Calculated properties

* rhombohedral ordered Ga0.5Al0.5P (space group R3m, No. 160): GGA-PBE Hill-averaged shear modulus G_H 48.92 GPa, E_VRH 121.9 GPa, c11 153.8 GPa, c12 47.60 GPa, c13 38.19 GPa, c33 162.9 GPa
* Zr2S2SeTe (space group Pm): PBE+D3(BJ) Hill-averaged shear modulus G_H 22.64 GPa, E_VRH 55.29 GPa
* trigonal Hg2CdSTe2 (space group P3m1, No. 156): GGA-PBE (remark: doubtful) Hill-averaged shear modulus G_H 12.36 GPa, E_VRH 33.52 GPa, c11 57.72 GPa, c12 32.08 GPa, c13 25.66 GPa, c33 67.10 GPa
* cubic ordered In0.25Ga0.75Sb (space group P-43m, No. 215): GGA-PBE (remark: doubtful) Hill-averaged shear modulus G_H 17.38 GPa, E_VRH 45.88 GPa, ω_max(Γ) of the simulation cell 188.4 cm-1, polycrystalline Poisson's ratio ν (Hill average) 0.320, empirical Vickers hardness estimate 2.624 GPa, polycrystalline longitudinal elastic wave velocity v_l 3.512 km/s
* BaEuO2 (space group P4/mmm): MACE-MPA-0 (machine-learned potential) Hill-averaged shear modulus G_H 45.54 GPa, E_VRH 113.4 GPa, mixing energy relative to EuO and BaO in the Fm-3m structure 95.51 meV per atom, polycrystalline Poisson's ratio ν (Hill average) 0.245, polycrystalline longitudinal elastic wave velocity v_l 4.447 km/s, polycrystalline transverse sound velocity 2.583 km/s
* ScAl2InN4 (space group Cm): PET-OMat-S (machine-learned potential) Hill-averaged shear modulus G_H 87.08 GPa, E_VRH 218.6 GPa, ω_max(Γ) of the simulation cell 672.9 cm-1, mixing energy relative to Sc3InN4 and Al3InN4 in the C2/m structure 52.40 meV per atom, polycrystalline Poisson's ratio ν (Hill average) 0.255, polycrystalline longitudinal elastic wave velocity v_l 7.042 km/s
* cubic silver oxide (space group Pn-3m, No. 224): PBE+U (remark: doubtful) Hill-averaged shear modulus G_H 1.98 GPa, E_VRH 5.89 GPa, c11 76.10 GPa, c12 73.12 GPa, c44 2.40 GPa, polycrystalline Poisson's ratio ν (Hill average) 0.487
* cubic SnMg4SiO8 (space group F-43m, No. 216): GGA-PBEsol Hill-averaged shear modulus G_H 81.34 GPa, E_VRH 208.7 GPa, ω_max(Γ) of the simulation cell 777.9 cm-1, mixing energy relative to Mg2SiO4 and Mg2SnO4 in the Fd-3m structure 30.84 meV per atom
* HfTiSiGeO8 (space group I-4m2): MACE-MPA-0 (machine-learned potential) Hill-averaged shear modulus G_H 70.38 GPa, E_VRH 189.6 GPa, c11 291.2 GPa, c12 169.2 GPa, c13 139.4 GPa, c33 390.4 GPa
* triclinic B3C6P2N (space group P1, No. 1): PET-OMAD-S (machine-learned potential) Hill-averaged shear modulus G_H 281.4 GPa, E_VRH 634.3 GPa, ω_max(Γ) of the simulation cell 1123 cm-1, mixing energy relative to BC2N and BC2P in the Pmm2 structure 105.6 meV per atom
* zinc-blende GeC (space group F-43m): GFN1-xTB (tight binding) Hill-averaged shear modulus G_H 108.5 GPa, E_VRH 265.1 GPa, enthalpy of mixing ΔH_mix with respect to pure Fd-3m germanium and Fd-3m carbon 1050 meV per atom, polycrystalline Poisson's ratio ν (Hill average) 0.222, polycrystalline longitudinal elastic wave velocity v_l 7.323 km/s, polycrystalline transverse sound velocity 4.379 km/s
* cubic sodium silver lithium selenide NaAg3Li4Se4 (space group P-43m, No. 215): PET-OMat-S (machine-learned potential) Hill-averaged shear modulus G_H 12.60 GPa, E_VRH 34.22 GPa, ω_max(Γ) of the simulation cell 289.3 cm-1, mixing energy relative to NaLiSe and AgLiSe in the F-43m structure 4.154 meV per atom
* orthorhombic ordered Sn0.75Si0.25 (space group Fmm2, No. 42): r²SCAN Hill-averaged shear modulus G_H 25.19 GPa, E_VRH 64.14 GPa, enthalpy of mixing ΔH_mix with respect to pure I4/mmm silicon and I4/mmm tin 92.39 meV per atom
* rhombohedral Al2NP (space group R3m, No. 160): PET-OMat-S (machine-learned potential) Hill-averaged shear modulus G_H 60.15 GPa, E_VRH 152.6 GPa, c11 183.0 GPa, c12 52.02 GPa, c13 69.39 GPa, c33 261.9 GPa
* cubic zinc cadmium indium oxide ZnCdIn4O8 (space group F-43m, No. 216): DFT-LDA Hill-averaged shear modulus G_H 51.13 GPa, E_VRH 138.2 GPa, ω_max(Γ) of the simulation cell 629.6 cm-1, mixing energy relative to CdIn2O4 and ZnIn2O4 in the Fd-3m structure 12.30 meV per atom, polycrystalline Poisson's ratio ν (Hill average) 0.351, polycrystalline longitudinal elastic wave velocity v_l 5.673 km/s
* orthorhombic Mo-W-Al compound Mo2WAl (space group Imm2, No. 44): PET-MAD-S 1.6 (machine-learned potential) Hill-averaged shear modulus G_H 107.0 GPa, E_VRH 272.9 GPa, ω_max(Γ) of the simulation cell 361.7 cm-1, mixing energy relative to Mo3Al and W3Al in the Immm structure 3.159 meV per atom, polycrystalline Poisson's ratio ν (Hill average) 0.276, polycrystalline longitudinal elastic wave velocity v_l 5.666 km/s
* tetragonal NbTiCN (space group I-4m2, No. 119): PET-OMAD-S (machine-learned potential) Hill-averaged shear modulus G_H 166.5 GPa, E_VRH 413.6 GPa, ω_max(Γ) of the simulation cell 717.5 cm-1, mixing energy relative to TiNbN2 and TiNbC2 in the P4/mmm structure -39.50 meV per atom, polycrystalline Poisson's ratio ν (Hill average) 0.242, polycrystalline longitudinal elastic wave velocity v_l 8.516 km/s [observed: NbTiCN (alloy, Fm-3m): Young's modulus 460 GPa (sound velocity), Poisson's ratio 0.22 (sound velocity)]
* orthorhombic tungsten vanadium oxide WVO4 (space group Cmmm, No. 65): MACE-MPA-0 (machine-learned potential) (remark: doubtful: it relaxed to a cell whose proportions differ from the given one's by over 8%) Hill-averaged shear modulus G_H 75.18 GPa, E_VRH 198.8 GPa
* orthorhombic ordered Hf0.5Ti0.5Si2 (space group Amm2, No. 38): PET-OMAD-S (machine-learned potential) Hill-averaged shear modulus G_H 94.43 GPa, E_VRH 229.0 GPa, polycrystalline Poisson's ratio ν (Hill average) 0.213, polycrystalline longitudinal elastic wave velocity v_l 6.416 km/s, polycrystalline transverse sound velocity 3.875 km/s, Debye temperature from elastic wave velocities 518.2 K
* tetragonal boron thiophosphate (space group I-4, No. 82): DFT-LDA Hill-averaged shear modulus G_H 31.27 GPa, E_VRH 76.47 GPa, c11 88.15 GPa, c12 -0.95 GPa, c13 45.53 GPa, c33 79.71 GPa
* tetragonal cesium cadmium fluoride Cs2CdF4 (space group I4/mmm, No. 139): SevenNet-l3i5 (machine-learned potential) Hill-averaged shear modulus G_H 13.65 GPa, E_VRH 35.68 GPa, c11 56.64 GPa, c12 16.26 GPa, c13 19.55 GPa, c33 52.99 GPa
* monoclinic indium gallium aluminum oxide InGa2AlO6 (space group Cm, No. 8): MACE-MPA-0 (machine-learned potential) Hill-averaged shear modulus G_H 64.21 GPa, E_VRH 167.3 GPa, ω_max(Γ) of the simulation cell 739.7 cm-1, mixing energy relative to Ga3AlO6 and In3AlO6 in the Cm structure -10.59 meV per atom, polycrystalline Poisson's ratio ν (Hill average) 0.302, polycrystalline longitudinal elastic wave velocity v_l 6.478 km/s
* orthorhombic Co-Ni-Cu-Al compound Co2Ni3CuAl6 (space group Pmm2, No. 25): PET-OMat-S (machine-learned potential) Hill-averaged shear modulus G_H 74.50 GPa, E_VRH 192.6 GPa
* trigonal WTeMoO9 (space group P3m1, No. 156): PET-OMat-S (machine-learned potential) Hill-averaged shear modulus G_H 122.7 GPa, E_VRH 304.7 GPa, ω_max(Γ) of the simulation cell 985.7 cm-1
* monoclinic Al6As5P (space group Cm, No. 8): PET-OMat-S (machine-learned potential) Hill-averaged shear modulus G_H 40.87 GPa, E_VRH 102.6 GPa, ω_max(Γ) of the simulation cell 397.0 cm-1, polycrystalline Poisson's ratio ν (Hill average) 0.255, empirical Vickers hardness estimate 6.171 GPa, polycrystalline longitudinal elastic wave velocity v_l 6.045 km/s
* rhombohedral manganese cobalt tin oxide MnCoSn2O6 (space group R3, No. 146): rigid-ion Morse (force field) (remark: not the ground state) Hill-averaged shear modulus G_H 71.49 GPa, E_VRH 184.2 GPa, ω_max(Γ) of the simulation cell 753.2 cm-1, mixing energy relative to CoSnO3 and MnSnO3 in the R32 structure -0.438 meV per atom
* orthorhombic indium gallium aluminum phosphide In2GaAlP4 (space group Pmm2, No. 25): GFN1-xTB (tight binding) Hill-averaged shear modulus G_H 29.56 GPa, E_VRH 77.96 GPa, polycrystalline Poisson's ratio ν (Hill average) 0.319, empirical Vickers hardness estimate 4.463 GPa, polycrystalline longitudinal elastic wave velocity v_l 5.324 km/s, polycrystalline transverse sound velocity 2.746 km/s
* monoclinic V2Nb2CN3 (space group Cm, No. 8): PET-MAD-S 1.6 (machine-learned potential) Hill-averaged shear modulus G_H 115.1 GPa, E_VRH 300.9 GPa
* rhombohedral Sc2BaB2O7 (space group R32, No. 155): GGA-PBEsol Hill-averaged shear modulus G_H 16.05 GPa, E_VRH 44.94 GPa, c11 115.5 GPa, c12 55.33 GPa, c13 59.10 GPa, c33 100.3 GPa
* ScAl2InO6 (space group R3): GGA-PBEsol Hill-averaged shear modulus G_H 98.03 GPa, E_VRH 253.7 GPa, c11 363.9 GPa, c12 164.1 GPa, c13 124.0 GPa, c33 308.9 GPa
* monoclinic Al3In3As5Sb (space group Cm, No. 8): PET-MAD-S 1.6 (machine-learned potential) Hill-averaged shear modulus G_H 30.10 GPa, E_VRH 77.13 GPa, polycrystalline Poisson's ratio ν (Hill average) 0.281, empirical Vickers hardness estimate 4.545 GPa
* tetragonal La3TeS2 (space group I4/mmm, No. 139): PET-OMAD-S (machine-learned potential) Hill-averaged shear modulus G_H 16.10 GPa, E_VRH 44.23 GPa, c11 82.83 GPa, c12 81.93 GPa, c13 7.68 GPa, c33 166.8 GPa